Computed values

At the DFT (PBE) level, the (100) surface plane of NbW (#65) (d_slab = 11.3 Å) shows a work function φ of 3.88 eV.

According to DFT (PBE), chromium diantimonide (#58) (remark: not the ground state) has a magnetic moment of 0.95 μ_B/atom. In the lab, CrSb2 (I4/mcm) shows a saturation moment per atom of 0.4 μB (saturation moment).

At the WC level, the (110) surface plane of zinc blende gallium nitride (d_slab = 8.1 Å) shows a calculated band gap E_g of 1.60 eV. Experimentally, bulk GaN (zincblende, F-43m) has a band gap of 3.3 eV (direct).

At the HSEsol level, the (111) surface of Cu2O (Pn-3m) (12.2 Å film) shows a calculated direct band gap of 1.846 eV. In experiments on bulk Cu2O (Pn-3m), the band gap is 2.1 eV (298 K).